Calculated properties

Compound  Symmetry  Case  Theory  Remark  Highest phonon wavenumber at q = 0 (without LO–TO splitting) [cm-1]  experimental value
trigonal ordered MgS0.5Te0.5  P3m1, trigonal  +2.4% (11-20) biaxial strain, out-of-plane dimension fixed  GGA-PBE  without LO-TO splitting  311  -
ReO3-type WO3  -  (001) plane strained biaxially by +1.5%  GGA-PBEsol  without LO-TO splitting  568  -
4H-Si  P63/mmc, hexagonal  -  GGA-PBE  without LO-TO splitting  501  Si (Fd-3m): highest zone-centre phonon 520 cm⁻¹ (Raman scattering)
tetragonal RbN2  I4/mmm, tetragonal  (100) plane strained biaxially by -1.5%  DFT-LDA  without LO-TO splitting  1963  -
tetragonal LaFeSi  P4/nmm, tetragonal  +1% [110] uniaxial strain, lateral dimensions fixed  MACE-MPA-0 (machine-learned potential)  without LO-TO splitting  335  -
CdZnS2  R3m  -  GGA-PBE  without LO-TO splitting  309  -
hexagonal Y2GaAlO6  P-6m2, hexagonal  -  GGA-PBEsol  without LO-TO splitting  810  -
ZrSe2  -  ultrathin sheet  GGA-PBEsol  without LO-TO splitting  257  -
monoclinic NaMgAlO3  C2/c, monoclinic  -  GGA-PBEsol  without LO-TO splitting  889  -
cubic La2VMnS6  Fm-3m, cubic  -  MACE-MPA-0 (machine-learned potential)  not the ground state; without LO-TO splitting  357  -
Zr2CSi  R-3m  -  GGA-PBEsol  without LO-TO splitting  563  -
trigonal CrMoN2  P-3m1, trigonal  -  PET-OMat-S (machine-learned potential)  without LO-TO splitting  600  -
cubic FeCoNi2  Fm-3m, cubic  -  EAM (force field)  without LO-TO splitting  274  -
tetragonal BeCdZn6S8  P-42m, tetragonal  -  GGA-PBE  without LO-TO splitting  498  -
8H-ZnS  P63mc, hexagonal  -4.5% (0001) biaxial strain, out-of-plane dimension fixed  GGA-PBEsol  without LO-TO splitting  383  unstrained ZnS (F-43m): highest zone-centre phonon 277 cm⁻¹ (Raman scattering at room temperature)
orthorhombic Ge5Si  Imm2, orthorhombic  -3% [100] uniaxial strain, lateral dimensions fixed  Tersoff (force field)  without LO-TO splitting  444  -